Computed values

We ran r²SCAN+D4 on Cd2Mg3ZnS6 in No. 8 and found that its theoretical bandgap energy is 2.65 eV.
We ran r²SCAN+rVV10 on stannite-type Cu2CdSnTe4 (+1.5% uniaxial deformation along [100]) and found that its energy difference ΔE with respect to the unstrained lattice is 0.739 meV per atom and its uniaxial stress (+ tensile, − compressive) is 0.538 GPa.
When Ta2NbC3 in No. 129 is calculated with BLYP, the cell volume per atom is 11.6 Å³/atom.
When PtPd6Au in Fm-3m is calculated with WC, the formation enthalpy is -0.03 eV atom⁻¹.
Experimentally, ZnO (P63mc) has a volume of 11.80 Å³/atom (diffraction). We ran PET-OMat-S (machine-learned potential) on B1 ZnO and found that its cell volume per atom is 10.2 Å³/atom.
When MoTa2W3 in No. 123 is calculated with r²SCAN, the D(E) averaged from about 0.2 eV below to about 0.2 eV above E_F is 0.417 states/eV per atom, the directionally averaged bare plasma frequency is 6.972 eV, the unscreened plasma energy in the basal plane is 7.203 eV, the bare c-axis plasma frequency ω_p,c is 6.485 eV, the mean ρ_0 × λ over crystal directions is 9.143 10⁻¹⁶ Ω m² and the resistivity–mean free path product in the basal plane is 8.575 10⁻¹⁶ Ω m².
When Y3Ag2In in No. 123 is calculated with HSEsol, the cell volume per atom is 24.2 Å³/atom.
When SnGeSi in No. 156 is calculated with HSE, the minimum optical phonon frequency ω_min at the Γ point (imaginary modes negative) is 49.00 cm⁻¹.
When KInS2 in No. 160 is calculated with GGA-PBEsol, the electron band mass is 0.21 mₑ.
When Na2PbOTe in No. 123 is calculated with SevenNet-0 (machine-learned potential) (remark: without LO-TO splitting), the highest phonon wavenumber at q = 0 (without LO–TO splitting) is 278 cm⁻¹.
We ran GGA-PBEsol on Au2Cu3In in No. 189 and found that its cell volume per atom is 15.0 Å³/atom.
When ZnTiF6 in No. 225 ((001) plane strained biaxially by +3%, remaining dimensions unchanged) is calculated with r²SCAN (remark: without LO-TO splitting), the highest phonon wavenumber at q = 0 (without LO–TO splitting) is 635 cm⁻¹.
When half-Heusler TiCoSb in F-43m (+1.5% biaxial strain in the (001) plane) is calculated with PET-MAD-S 1.6 (machine-learned potential), the energy difference ΔE with respect to the unstrained lattice is 6.884 meV per atom and the mean in-plane stress σ_∥ (positive = tensile) is 4.363 GPa.
We ran evGW@r²SCAN on HPbOI in No. 12 and found that its theoretical bandgap energy is 3.60 eV.
We ran LDA on Al4Ga2SbAs5 in No. 146 and found that its electron band mass is 0.08 mₑ.
We ran MACE-MPA-0 (machine-learned potential) on InAl3N3As in No. 160 (biaxial ε_∥ = +0.75%, (0001) plane) and found that its cell volume per atom is 14.5 Å³/atom.